Calculated properties

orthorhombic In₆PSb₅ (space group #25); HISS; calculated E_gap 0.48 eV
Zr3PdCu2Al3 (space group P-62m); HSE12s+SOC; calculated E_gap 0.00 eV
Hg3ZnSeTe3 (space group Pmm2), +2.4% biaxial strain in the (001) plane, other dimensions held; DFT-HSE06; calculated E_gap 0.20 eV
monoclinic Ga₃AlO₄ (space group #5); DD-r2SCANH; calculated E_gap 4.46 eV
hexagonal ZnPbSSe (space group #186), at 1 GPa; TPSSh; calculated E_gap 1.04 eV
tetragonal Pt₅Fe₄ (space group #139); DFT-r2SCAN; calculated E_gap 0.00 eV
2H-WS2 (space group P63/mmc), +1.12% shear strain between [11-20] and [0001]; HSE06+D3; calculated E_gap 1.67 eV; vs lab value: WS2 (P63/mmc): band gap 1.3 eV (single crystal, p-type)
rhombohedral InS (space group #160); vdW-DF2 (remark: doubtful: the gap is so narrow that the bands may be crossed or inverted); calculated E_gap 0.12 eV; vs lab value: InS (β, orthorhombic, Pnnm): band gap 2.07 eV (indirect)
orthorhombic YSi (space group #63), on the lattice of LuSi; HISS; calculated E_gap 0.00 eV; vs lab value: unstrained YSi (Cmcm): band gap 0 eV (metallic, no gap)
rhombohedral CdHg₃Se₂Te₂ (space group #160), on the lattice of Hg3ZnSe2Te2; HSE12; calculated E_gap 0.19 eV
orthorhombic Pb₃O₄ (space group #55), +0.75% biaxial strain in the (100) plane; M06-SX; calculated E_gap 2.10 eV; vs lab value: unstrained Pb3O4 (P42/mbc): band gap 2.1 eV (powder, optical)
cubic Sr₄O₃ (space group #215), on the lattice of Ba4O3; DFT-PBEsol; calculated E_gap 0.00 eV
monoclinic AsSeBr (space group #11); PBE0; calculated E_gap 2.25 eV
tetragonal CaB₂C₂ (space group #140); r2SCANh; calculated E_gap 1.11 eV
cubic Ag₃CuBr₄ (space group #215); DFT-HSE06; calculated E_gap 2.12 eV
monoclinic Mo₂ZrHfSi₂ (space group #8), on the lattice of HfZrTa2Si2; HSE03; calculated E_gap 0.00 eV
tetragonal CuCaO₂ (space group #123), -0.75% uniaxial strain along [110]; DFT (LDA); calculated E_gap 0.00 eV; vs lab value: unstrained CuCaO2 (P4/mmm): band gap 1.5 eV
monoclinic Rh₄Ta₃Hf (space group #8), -0.8% biaxial strain in the (001) plane; DFT-HSE06; calculated E_gap 0.00 eV
orthorhombic Zr₃B₄ (space group #71), on the lattice of Ti3B4; rSCAN; calculated E_gap 0.00 eV
Mg2InSbN4 (space group Pmn21); DFT-r2SCAN; calculated E_gap 1.53 eV
AlAsO4 (space group I-4); DFT-HSE06; calculated E_gap 6.51 eV
NbSiAs (space group P4/nmm), -3% biaxial strain in the (110) plane, other dimensions held; DFT-HSE06; calculated E_gap 0.00 eV; vs lab value: unstrained NbSiAs (P4/nmm): band gap 0 eV (a metal, no gap)
1T-HfS2 (space group P-3m1), +0.75% uniaxial strain along [11-20]; DFT (LDA); calculated E_gap 0.90 eV; vs lab value: unstrained HfS2 (1T octahedral layered, P-3m1): band gap 1.96 eV
hexagonal Nb₅TaN₆ (space group #189); DFT-r2SCAN; calculated E_gap 0.00 eV